{"formula": "ZnCs2Si", "sg": "Cmcm", "xc": "hybrid DFT (HSE06)", "calculated Eg [eV]": 1.03}
{"formula": "MnAs2Te4", "sg": "R-3m", "xc": "hybrid DFT (HSE06)", "calculated Eg [eV]": 0.64}
{"formula": "AgSbO3 (silver antimonate)", "sg": "C2/m", "xc": "hybrid DFT (HSE06)", "calculated Eg [eV]": 1.74, "measured": "AgSbO3 (phase not stated): band gap 2.4 eV"}
{"formula": "TcOsMnLiO6", "sg": "C2", "xc": "r2SCAN+U", "calculated Eg [eV]": 0.30}
{"formula": "β-cristobalite SiO2", "sg": "I-42d", "xc": "hybrid DFT (HSE06)", "calculated Eg [eV]": 7.59, "measured": "SiO2 (quartz, P3121): band gap 9.0 eV (approximate)"}
{"formula": "CuCrS2 (copper chromium disulfide)", "sg": "R3m", "xc": "hybrid DFT (HSE06)", "calculated Eg [eV]": 1.54, "measured": "CuCrS2 (R3m): band gap 0.83 eV (nanostructure, UV-vis-NIR absorption)"}
{"formula": "Sm2NiGeRu2O12", "sg": "P312", "xc": "r2SCAN+rVV10", "remark": "4f levels left out", "calculated Eg [eV]": 1.01}
{"formula": "In2CuAsS2", "sg": "I-4m2", "xc": "HSE06 with spin-orbit coupling", "calculated Eg [eV]": 0.63}